DFT results

[SevenNet-l3i5 (machine-learned potential)] Hf3ZrO8 (space group Pmm2), neutral Li interstitial, 24-atom cell, from the pure elements: defect formation energy = 1.18 eV
[DFT (PBEsol)] ruthenium (Ru), (10-10) surface, 11.6 Å film: density of states within about 0.2 eV of the Fermi level = 1.115 states/eV per atom
[HSE06@PBE] wurtzite zinc sulfide (space group P6_3mc), (10-10) surface, 10.0 Å film: ionization energy = 6.83 eV; vs measured: ZnS (phase not stated): ionisation energy = 7.5 eV
[PBE+D3(BJ)] In2SeS (space group Pm), Sb incorporated on the S sublattice (Sb_S) (site 2 of 2), 1 in 8: substitution energy = 2.01 eV
[SevenNet-0 (machine-learned potential)] InAl2AsSb2 (space group P3m1): energy of formation = -0.20 eV/atom
[PBE+U] cadmium manganese sulfide Cd2MnS3 (space group Imm2), (0 1 0) surface, 18.1 Å film (remark: doubtful: it includes the strain energy of another functional's geometry): surface energy = 0.37 J/m2
[RPBE] Mo2SeS3, freestanding sheet (remark: doubtful: it includes the strain energy of another functional's geometry): energy of formation = -0.75 eV/atom
[LAK] Ge2SSe (space group P2_1/m), freestanding sheet, 1 layer: ionization energy = 4.93 eV; vs measured: Ge2SSe (alloy, Pnma): ionisation energy = 5.6 eV (XPS)
[PBEsol+U] mercury barium copper oxide HgBa2CuO4 (space group P4/mmm): density of states within about 0.4 eV of the Fermi level = 0.108 states/eV per atom
[PBE+D3] LiBi4Sb4InTe14 (space group P2/m): calculated band gap = 0.00 eV
[DFT (r2SCAN)] Al3V3C4O4 (space group Pm), neutral C vacancy (Vac_C) (site 2 of 4), 28-atom cell (remark: doubtful: the average over energy may be far from the value at the Fermi level itself, and can even change the other way): density of states within about 0.4 eV of the Fermi level = 0.219 states/eV per atom
[DFT (PBEsol)] Al2AsSb (space group Cm): volume = 20.4 Å³/atom